Computed values

* LaCoN3 (No. 12): PET-MAD-S 1.6+D3(BJ) (machine-learned potential) volume 15.0 Å³/atom
* Y4N2S2Se (No. 12): PBEsol volume 21.2 Å³/atom
* Pt4Au5 (I4/mmm): SevenNet-l3i5 (machine-learned potential) volume 17.0 Å³/atom
* CdGaAsS (No. 160): r2SCAN volume 23.9 Å³/atom
* Zr5TiN (No. 8): BEEF-vdW volume 19.8 Å³/atom
* HfTa5Ir10 (No. 10): PBEsol volume 15.4 Å³/atom
* Ca3Al2Ge4 (C2/m): r2SCAN volume 22.2 Å³/atom
* TiCrAlC (P-6m2): MACE-MPA-0 (machine-learned potential) volume 12.4 Å³/atom
* CrCo2 (No. 63): MEAM (force field) volume 11.2 Å³/atom
* Ta4V4GaGe3 (No. 10): PET-OMat-S (machine-learned potential) volume 15.3 Å³/atom
* K2SrZn2S4 (No. 12): PBEsol volume 24.7 Å³/atom
* Mg2GeO4 (No. 148): r2SCAN volume 13.3 Å³/atom [observed: Mg2GeO4 (Fd-3m): volume 10.01 Å³/atom (diffraction)]
* Pd7AuAl8 (No. 8): r2SCAN volume 15.5 Å³/atom
* PbMgAsO4Cl (No. 15): HSE06 volume 16.1 Å³/atom
* WCr (No. 221): r2SCAN volume 13.6 Å³/atom
* As2SO (No. 2): r2SCAN+D3(BJ) volume 20.8 Å³/atom
* YAgSe2 (P-421m): PBEsol volume 23.4 Å³/atom
* TiAuIn2 (No. 123): r2SCAN volume 19.2 Å³/atom
* CaZn2TeO6 (No. 146): r2SCAN volume 11.8 Å³/atom
* Rb2CdSbH (No. 11): PET-OMat-S (machine-learned potential) volume 36.3 Å³/atom
* La2NTe (No. 129): WC volume 26.0 Å³/atom
* In2CrAlO6 (No. 146): OFR2 volume 10.6 Å³/atom
* ZrNb2V3Ir2 (No. 5): r2SCAN volume 15.7 Å³/atom
* Hf2N2O (No. 12): PBEsol volume 11.6 Å³/atom
* Y3NiCu2Al3 (No. 189): PBEsol volume 18.3 Å³/atom
* ZrV2WC2 (No. 51): r2SCAN volume 12.3 Å³/atom
* ZnCd3Sn4As6Sb2 (No. 1): r2SCAN volume 29.2 Å³/atom
* Sn3Cd2S5 (No. 12): PET-MAD-S 1.6+D3(BJ) (machine-learned potential) volume 22.5 Å³/atom
* RhAu8 (No. 139): PET-OMat-S (machine-learned potential) volume 17.5 Å³/atom
* Bi2O2Se (No. 15): PBEsol volume 19.3 Å³/atom [observed: Bi2O2Se (I4/mmm): volume 18.49 Å³/atom (diffraction)]
* CsK2OCl (No. 127): r2SCAN-L volume 29.4 Å³/atom
* Ca2PtCuAl4 (No. 6): r2SCAN volume 19.5 Å³/atom